Computed values

Task: estimate the r²SCAN result for RbMoBr$_4$ (rubidium molybdenum bromide) (C2/c).
Answer: calculated band-gap energy 2.4 eV

Task: estimate the r2SCAN+U result for CsCr$_2$F$_6$ (cesium chromium fluoride) (C2/m).
Answer: mass density 4.02 g/cm3 and energy above the lowest-energy combination of other phases -2 meV atom⁻¹

Task: estimate the GGA-PBE result for Hf$_5$B$_2$O$_{13}$ (C2).
Answer: mean atomic volume 14 Å³ per atom

Q: What does HSE give for Ra$_2$LaOsO$_6$ (radium lanthanum osmium oxide) (Fm$\bar{3}$m)?
A: The calculated band-gap energy is 2.0 eV.

Q: What does r²SCAN give for LiTlO2 (P2/m)?
A: The mass density is 7.73 g/cm3.

Q: What does r²SCAN give for LiCo$_3$CrS$_5$ (lithium cobalt chromium sulfide) (R$\bar{3}$m)?
A: The mean atomic volume is 17 Å³ per atom.

Q: What does r2SCAN+rVV10 give for TiKPSe$_5$ (C2/m)?
A: The calculated band-gap energy is 1.1 eV.

Task: estimate the r2SCAN+U+rVV10 result for VO (P3m1).
Answer: E$_f$ -2.0 eV atom⁻¹
Experiment gives VO (face-centred cubic, Fm-3m) a formation enthalpy of -431.8 kJ/mol (298 K).

Task: estimate the r²SCAN result for Ag$_3$AsCl$_6$ (C2/m).
Answer: mean atomic volume 25 Å³ per atom

Q: What does GGA-PBE give for Cs2Pt (Pnma)?
A: The mean atomic volume is 42 Å³ per atom.

Q: What does r²SCAN give for NaSrCrH6 (F-43m)?
A: The mean atomic volume is 12 Å³ per atom.

Q: What does r2SCAN+U give for Cs$_4$K$_3$NiO$_8$ (P$\bar{1}$) (remark: the magnetic order is undecided)?
A: The magnetic moment per atom is 0.0 μB per atom.

Task: estimate the r2SCAN+rVV10 result for HfCl$_2$ (hafnium chloride) (Pnma).
Answer: mass density 6.33 g/cm3, energy above the lowest-energy combination of other phases 69 meV atom⁻¹ and cohesive energy 4.92 eV atom⁻¹

Q: What does r²SCAN give for NaReO$_4$ (sodium rhenium oxide) (P$\bar{4}$3m)?
A: The incompressibility is 33 GPa.

Task: estimate the r2SCAN+U result for NaYFe$_2$O$_6$ (sodium yttrium iron oxide) (Pmn2$_1$).
Answer: mean atomic volume 11 Å³ per atom

Q: What does GGA-PBE give for MgTe2 (Pnnm)?
A: The mass density is 4.99 g/cm3, the energy above the lowest-energy combination of other phases is 44 meV atom⁻¹ and the cohesive energy is 2.65 eV atom⁻¹.

Q: What does r²SCAN give for EuSb2O4I (#123) (remark: the magnetic order is undecided)?
A: The largest local moment is 6.06 Bohr magnetons, the saturation magnetisation μ_0M_s is 0.00 T, the magnitude of the spin polarization at the Fermi level is 0.0 % and the FM stabilisation energy against the most favourable competing order is -2 meV per magnetic atom.

Task: estimate the GGA-PBEsol result for intermetallic Sm$_2$Mg$_3$Cd (R$\bar{3}$m).
Answer: E$_g$ (PBEsol, f bands excluded, Hubbard-I valence) 0.0 eV

Task: estimate the r2SCAN+U result for LiV$_2$O$_5$ (lithium vanadium oxide) (C2/m).
Answer: mean atomic volume 13 Å³ per atom
In the lab, LiV2O5 (Cmcm) shows a volume of 12.53 Å³/atom (diffraction).

Q: What does r2SCAN+rVV10 give for BaAgAs (barium silver arsenide) (P6$_3$/mmc)?
A: The mean atomic volume is 27 Å³ per atom.
Experimentally, it has a volume of 27.32 Å³/atom (diffraction).

Q: What does HSE give for Hf$_2$Ta$_2$O$_9$ (hafnium tantalum oxide) (P$\bar{1}$)?
A: The E$_f$ is -3.2 eV atom⁻¹.

Q: What does r²SCAN give for YHfCo$_6$B$_4$ (yttrium hafnium cobalt boride) (P6/mmm) (no spin)?
A: The calculated band-gap energy is 0.0 eV.

Q: What does r²SCAN give for Ta$_4$GeAs$_3$ (P$\bar{6}$m2)?
A: The shear elastic modulus is 89 GPa and the modulus of elasticity is 228 GPa.

Task: estimate the GGA-PBE result for intermetallic LaRh$_2$In (Fm$\bar{3}$m).
Answer: shear elastic modulus 16.3 GPa and modulus of elasticity 47 GPa

Q: What does GGA-PBEsol give for LiCrPb$_6$S$_2$ (lithium chromium lead sulfide) (P3m1)?
A: The magnetic moment per atom is 0.0 μB per atom.

Task: estimate the r²SCAN result for Ra$_2$CuWO$_6$ (radium copper tungsten oxide) (I4/mmm).
Answer: magnetic moment per atom 0.0 μB per atom

Task: estimate the GW (G0W0@r2SCAN) result for NdPS (Pnma) (remark: 4f levels left out).
Answer: calculated band-gap energy 1.0 eV

Q: What does r²SCAN give for intermetallic LiGa (P6$_3$/mmc)?
A: The shear elastic modulus is 34 GPa and the modulus of elasticity is 81 GPa.

Q: What does r2SCAN+U+rVV10 give for NaMnF$_4$ (sodium manganese fluoride) (P2$_1$/c)?
A: The mean atomic volume is 13 Å³ per atom.
Experimentally, it has a volume of 12.81 Å³/atom (diffraction).

Q: What does HSE give for NbScSrBaO$_6$ (I$\bar{4}$)?
A: The mean atomic volume is 13 Å³ per atom.

Task: estimate the GGA-PBE result for Li$_8$MgGe (lithium magnesium germanide) (C2/c) (no spin).
Answer: E$_f$ -0.2 eV atom⁻¹

Q: What does r2SCAN+rVV10 give for Gd2PI2 (P-3m1)?
A: The E$_f$ is -1.7 eV atom⁻¹.